At the PBEsol+DMFT level, CoPt2Pd [P4/mmm, #123] shows a max. long-lived d moment (PM state) of 1.327 Bohr magnetons, a max. instantaneous d moment of 1.807 Bohr magnetons and a quasiparticle mass enhancement 1/Z of 2.256. At the RPA@r2SCAN level, Ca2BiI [P4/mmm, #123] (P2/m order with 67% unlike pairs) shows a ΔE relative to the R-3m configuration of 51.66 meV/atom. At the vdW-DF3-opt1 level, Ca2TiRh3 [R-3m, #166] (+3.6% biaxial strain in the (11-20) plane) shows a theoretical energy gap of 0.00 eV. At the HSE06 level, LiVPt2 [P4/mmm, #123] shows a density of states within about 0.2 eV of the Fermi energy of 0.448 states/eV per atom and an avg. Fermi velocity vF of 7.273 10⁵ m/s. At the MACE-MPA-0 (machine-learned potential) level, Ca2CdSbBi [Cmc21] shows a Hill shear modulus of 20.29 GPa, a Hill-averaged Young's modulus of 51.08 GPa, a VRH Poisson's ratio of 0.259, a longitudinal wave velocity of the polycrystalline aggregate of 3.315 km/s, a polycrystalline transverse sound velocity of 1.890 km/s and a θD from elastic constants of 199.9 K. At the WC level, Sc2CrAuC [Cmmm, #65] (spins up-up-down) shows a density of states within about 0.4 eV of the Fermi energy of 0.704 states/eV per atom, a near-EF spin polarization of -2.78 % and a largest on-site spin moment of 1.429 Bohr magnetons. According to PET-OMat-S (machine-learned potential), Y4FeZn3 [P4/mmm, #123] has a Hill shear modulus of 17.11 GPa, a Hill-averaged Young's modulus of 46.02 GPa, an elastic stiffness coefficient c11 of 81.90 GPa, an elastic stiffness coefficient c12 of 30.50 GPa, an elastic stiffness coefficient c13 of 34.75 GPa and an elastic stiffness coefficient c33 of 81.51 GPa. At the r2SCAN level, YNbS4 [I4_1/a, #88] shows a formation enthalpy of -1.48 eV/atom. At the HSE06 level, Ta3Ag [Pm-3n, #223] shows a cell volume per atom of 17.8 Å³ per atom. According to MACE-MPA-0 (machine-learned potential), MnFe2MgN [P4/mmm, #123] (+2% biaxial strain in the (001) plane) has a cell volume per atom of 11.9 Å³ per atom. At the r2SCAN level, rutile hafnium oxide shows a Hill shear modulus of 112.2 GPa, a Hill-averaged Young's modulus of 290.5 GPa, an elastic stiffness coefficient c11 of 294.6 GPa, an elastic stiffness coefficient c12 of 206.8 GPa and an elastic stiffness coefficient c13 of 160.0 GPa. In the lab, HfO2 (P21/c) shows a shear modulus of 109.2 GPa (powder, sonic resonance at room temperature). In the lab, HfO2 (monoclinic, P21/c) shows a Young's modulus of 240 GPa (298 K). At the BEEF-vdW level, RuPt2AgCu4 [R-3m] (remark: doubtful: it includes the strain energy of another functional's geometry) shows a formation enthalpy of 0.10 eV/atom. According to MVS, FeNiF6 [R-3] (on the lattice of FePdF6) has a largest on-site spin moment of 4.000 Bohr magnetons. At the PBEsol level, VPt3 [Pmmn, #59] (on the lattice of NbPt3) shows a density of states within about 0.2 eV of the Fermi energy of 0.967 states/eV per atom. According to optB88-vdW, CuTl5 [P4/mmm, #123] has a theoretical energy gap of 0.00 eV. According to r2SCAN, BaPdGa [P2_1/c, #14] (on the lattice of CaPdGa) has a density of states within about 0.4 eV of the Fermi energy of 0.503 states/eV per atom.